At the PBE+U level, KFeTi3O8 (Cm) shows a largest spin moment on one atom of 4.280 μB.
According to MACE-MPA-0 (machine-learned potential), TaWSb2 (P-6m2) has a bulk modulus of 161 GPa.
At the PET-OMat-S (machine-learned potential) level, Bi2MnCa (P4/nmm) shows a volume of 27.9 Å³/atom. When it is measured, the volume is 28.05 Å³/atom (diffraction).
According to GGA-PBE, Sc2YTiO6 (R32) has a formation energy of -3.16 eV/atom.
At the GGA-PBE level, AlB5P6 (Cm) ([100] axis strained uniaxially by +1.6%) shows an electron effective mass of 0.34 m_e.
According to EAM (force field), hcp Pt (P63/mmc) (ε_biax = +1.5% in the (0001) plane) has a volume of 15.2 Å³/atom. When unstrained Pt (Fm-3m) is measured, the volume is 15.08 Å³/atom (diffraction).
According to GGA-PBEsol, NiCo3GeSi3 (R3) (remark: doubtful: it includes the strain energy of another functional's geometry) has a formation energy of -0.57 eV/atom.
At the r2SCAN+rVV10 level, VMoSe2Te2 (P3m1) shows a density of states within about 0.2 eV of the Fermi level of 0.114 states/eV per atom, a spin polarisation near the Fermi level of 9.83 % and a largest spin moment on one atom of 1.132 μB.
At the GGA-PBEsol level, FeBiO3 (R3m) shows an electron effective mass of 1.04 m_e.
At the GGA-PBEsol level, HfZrSi2O8 (I-4m2) (-3% biaxial strain in the (001) plane) shows a mean in-plane stress, positive in tension of -13.70 GPa.
At the PET-OMAD-S (machine-learned potential) level, GaAlIn3Y3N8 (Cm) (ε = +2.4% along [001], all other strain components zero) shows an energy relative to the unstrained cell of 4.043 meV/atom and a uniaxial stress, positive in tension of 3.375 GPa.
At the WC level, HfTiW2Mo2 (Imm2) (+1% biaxial strain in the (001) plane) shows a volume of 17.5 Å³/atom.
According to GGA-PBE, Al3ScB2N6 (P3m1) (at 4 GPa) has a volume of 9.6 Å³/atom.
At the GGA-PBE level, Al2Cu3AgTi2 (Pm) (-4.5% (010) biaxial strain, out-of-plane dimension fixed) shows a magnetic moment of 0.00 μB/atom.
According to MACE-MPA-0 (machine-learned potential), Mg6MnO8 (Fm-3m) has a bulk modulus of 135 GPa.
According to RPBE, Ni3O2F4 (Pmn21) (remark: not the ground state) has a density of states within about 0.4 eV of the Fermi level of 0.515 states/eV per atom, a spin polarisation near the Fermi level of -6.65 % and a largest spin moment on one atom of 1.281 μB.